We ran r2SCAN+rVV10 on SrTh2B2O8 [R-3m] and found that its volume is 11 Å³/atom. We ran derived from first-order quasi-harmonic phonons in HSE06 (with r2SCAN's k-mesh correction) on GeSi2N4 [P21/m] and found that its thermoelastic relaxation strength at 300 K by HSE06 is 0.36 parts per thousand. We ran DFT (r2SCAN) on a (110)-oriented Al3 As3 Be1 Se1 surface [Pmn21, #31] and found that its surface energy is 0.6 J/m2. We ran DFT (PBEsol) on Sc6Zr2C6NH [Fm-3m] and found that its magnetic moment is 0.0 μB/atom. When ZnGeAs2 [P-4m2] is calculated with r2SCAN with spin-orbit coupling, the distance between the Fermi level and the nearest Weyl or Dirac point by r2SCAN is 0.08 eV and the separation of the Weyl points nearest the Fermi level by r2SCAN is 0.005 Å⁻¹. When P2 Sn2 Sr1 [R-3m, #166] is calculated with hybrid DFT (HSE06), the calculated least direct gap is 0.23 eV. We ran DFT (r2SCAN) on the (100) surface of ZrSi2O6 [C2/c] and found that its surface energy is 1.0 J/m2. When double perovskite La2NiRuO6 is calculated with DFT (r2SCAN), the calculated band gap is 0.2 eV. When Cu2 Nb2 O12 Ti3 [P-1, #2] is calculated with hybrid DFT (HSE06), the magnetic moment is 0.0 μB/atom. When TaNbMo2C2N2 [Pmm2] is calculated with DFT (r2SCAN), the resistivity at 300 K of a square wire 8 nm wide in r2SCAN is 62.0 μΩ cm. When Cd3 O4 Sr1 [P2/c, #13] is calculated with hybrid DFT (HSE06), the calculated least direct gap is 2.05 eV, the density is 7.29 g/cm³ and the energy above competing phases is 3 meV/atom. When μ-Ta6Fe7 is calculated with DFT (r2SCAN), the magnetic moment is 0.0 μB/atom. When Lu3 O6 Sc1 [Ia-3, #206] is calculated with DFT (r2SCAN), the density is 8.27 g/cm³, the energy above competing phases is 10 meV/atom and the cohesive energy is 7.26 eV/atom. We ran r2SCAN+rVV10 on Mg3 Rb2 Te4 [C222, #21] and found that its density is 3.95 g/cm³ and its cohesive energy is 3.06 eV/atom. We ran r2SCAN, quasi-harmonic to first order on vaterite-type terbium orthoborate [C2/c, #15] and found that its mean linear thermal expansion at 300 K by r2SCAN is 6.6 10⁻⁶/K, its mean linear thermal expansion from 300 to 1000 K by r2SCAN is 8.1 10⁻⁶/K, its mean Grüneisen parameter at 300 K by r2SCAN is 1.44, its thermal pressure coefficient at 300 K by r2SCAN is 3.42 MPa/K, its thermal expansion along a at 300 K by r2SCAN is 8.1 10⁻⁶/K and its thermal expansion along b at 300 K by r2SCAN is 8.3 10⁻⁶/K. We ran DFT (r2SCAN) on Ba1 In2 K1 Nb4 O12 [R-3m, #166] and found that its magnetic moment is 0.0 μB/atom. When As4 Cd2 Ge1 Si1 [I-4, #82] is calculated with HSE06+D3, the formation energy is -0.1 eV/atom. We ran r2SCAN+rVV10 on Nb1 Se3 Tl1 [Pnma, #62] and found that its density is 6.94 g/cm³, its energy above competing phases is 17 meV/atom and its cohesive energy is 4.21 eV/atom. We ran DFT (r2SCAN) on NaHf4TiCo5Sb4Te2 [P3m1] and found that its volume is 20 Å³/atom. We ran DFT (r2SCAN) on calcite-type aluminum orthoborate (temperature: 300) and found that its lattice thermal conductivity along c at 300 K by the Boltzmann equation in r2SCAN is 42.54 W/(m K) and its ratio of the lattice thermal conductivity to the linear expansion at 300 K in r2SCAN is 8.36 MW/m. We ran r2SCAN+rVV10 on As4 Ga2 Hg1 Si1 [I-42m, #121] and found that its bulk modulus is 73 GPa. When wurtzstannite copper zinc germanium sulfide is calculated with hybrid DFT (HSE06), the calculated band gap is 1.8 eV. Experiment gives it a band gap of 2.25 eV (wurtz-stannite, direct). When Al1 Sn1 Sr1 [P3m1, #156] is calculated with anisotropic Eliashberg theory in r2SCAN, the superconducting temperature by anisotropic Eliashberg theory in r2SCAN is 2.1 K. We ran DFT (r2SCAN) on the (100) surface of purple plague (AuAl2) [Fm-3m, #225] and found that its work function is 4.5 eV. When Cu1 Sc1 Se2 [C2/m, #12] (temperature: 300) is calculated with Boltzmann equation in PET-MAD, on a structure that the potential relaxed and DFT didn't, the mean lattice thermal conductivity at 300 K by the Boltzmann equation in a learned potential is 3.22 W/(m K), the lattice thermal conductivity in its best direction at 300 K by the Boltzmann equation in a learned potential is 4.13 W/(m K), the lattice thermal conductivity in its worst direction at 300 K by the Boltzmann equation in a learned potential is 2.40 W/(m K), the ratio of the best direction's lattice thermal conductivity to the worst's at 300 K by the Boltzmann equation in a learned potential is 1.72, the mean lattice thermal conductivity with one isotope of each element at 300 K by the Boltzmann equation in a learned potential is 3.24 W/(m K) and the mean width of the phonons, as a share of their frequency, at 300 K by the Boltzmann equation in a learned potential is 2.90 %. When Nb1 Rb1 S2 [P63/mmc, #194] is calculated with hybrid DFT (HSE06), the calculated least direct gap is 1.46 eV. We ran r2SCAN+U on Ni1 O3 V1 [P-1, #2] (remark: the magnetic order is undecided) and found that its largest atomic moment is 1.65 μB and its magnetisation is 0.00 T. We ran DFT (PBEsol) on Li2PtAl3O6 [R-3m] and found that its formation energy is -2.5 eV/atom. We ran DFT (PBEsol) on Ge2 Ni1 O7 Si1 [P1, #1] and found that its shear modulus is 73 GPa and its Young's modulus is 189 GPa. We ran r2SCAN+rVV10 on Cd1 Cu2 Se3 Si1 Te1 [Cm, #8] and found that its volume is 23 Å³/atom. We ran r2SCAN+rVV10 on Ba1 Li2 Se4 Si1 [I-42m, #121] and found that its bulk modulus is 39 GPa. We ran DFT (r2SCAN) on silicon carbide [Pbam, #55] and found that its volume is 11 Å³/atom. As measured, SiC (R3m) has a volume of 10.33 Å³/atom (diffraction).